With r2SCAN, we obtain for CaLaAuSi3 in Amm2, #38 a density of 5.782 g/cm³, a ⟨d_NN⟩ of 2.640 Å, a cell parameter a of 4.246 Å, a b lattice parameter of 8.767 Å, a c-axis lattice parameter of 14.20 Å and an average nearest-neighbor distance at the 12-coordinate Ca site of 3.255 Å.
With PET-OMat-S (machine-learned potential), we obtain for Te2MoO9 in Cmmm a G_Hill of 101.0 GPa and a modulus of elasticity (Hill average) of 243.7 GPa.
With WC, we obtain for Co2GaAl in P4/mmm a density of states within about 0.2 eV of the Fermi energy of 0.535 states/eV per atom and an average Fermi velocity of 2.534 10⁵ m/s.
Experiment gives PdS2 (Pbca) a volume of 18.99 Å³/atom (diffraction). With rev-vdW-DF2, we obtain for orthorhombic PdS2 in Pbca (remark: doubtful: it relaxed to a cell whose proportions differ from the given one's by over 8%) an atomic volume of 18.1 Å^3/atom.
Calculations on Sn3N4 in P31c, #159 with LDA (remark: doubtful: it includes the strain energy of another functional's geometry) yield an E_f of -0.05 eV/atom.
Calculations on Mo4Se5Te3 in Pm, #6 (ε_biax = -0.5% in the (001) plane) with HSE06 yield a theoretical direct band gap of 1.309 eV.
Calculations on CaAu2In in Fm-3m, #225 with PET-OMAD-S (machine-learned potential) (remark: without LO-TO splitting) yield a maximum zone-center phonon frequency (no LO-TO splitting) of 204 cm^-1.
When Al2O3 (C2/m) is measured, the volume is 9.37 Å³/atom (diffraction). Calculations on theta-Al2O3 in C2/m, #12 with rigid-ion Morse (force field) yield an atomic volume of 8.9 Å^3/atom.
With PBE, we obtain for Mo3Cr2FeB in Fd-3m, #227 a magnetic moment per atom of 0.30 Bohr magnetons per atom.
With PBE+rVV10L, we obtain for Sr5Cd4Al in P4/mmm, #123 a density of states within about 0.2 eV of the Fermi energy of 0.691 states/eV per atom.
With RPBE, we obtain for TiIr3O8 in Cmmm (remark: doubtful: it includes the strain energy of another functional's geometry) an E_f of -1.14 eV/atom.
With PET-MAD-S 1.6 (machine-learned potential), we obtain for BaCdF4 in P4/mmm (remark: without LO-TO splitting) a maximum zone-center phonon frequency (no LO-TO splitting) of 368 cm^-1.
With PBEsol, we obtain for InAsF4 in Cmmm, #65 (in the AgAsF4 lattice) a density of states within about 0.2 eV of the Fermi energy of 0.112 states/eV per atom.
With r2SCAN+rVV10, we obtain for TaV4WC6 in P-6, #174 a density of states within about 0.4 eV of the Fermi energy of 0.831 states/eV per atom.
As measured, GeS (Pnma) has a smallest direct gap of 1.6 eV (single crystal, room-temperature absorption). With HSE06@PBE, we obtain for orthorhombic GeS a theoretical direct band gap of 1.770 eV.
With PBEsol, we obtain for MnFeCo in I4mm, #107 (uniaxial strain ε = +1% along [100]) (remark: doubtful) a spin polarisation in the vicinity of the Fermi level of 46.68 %.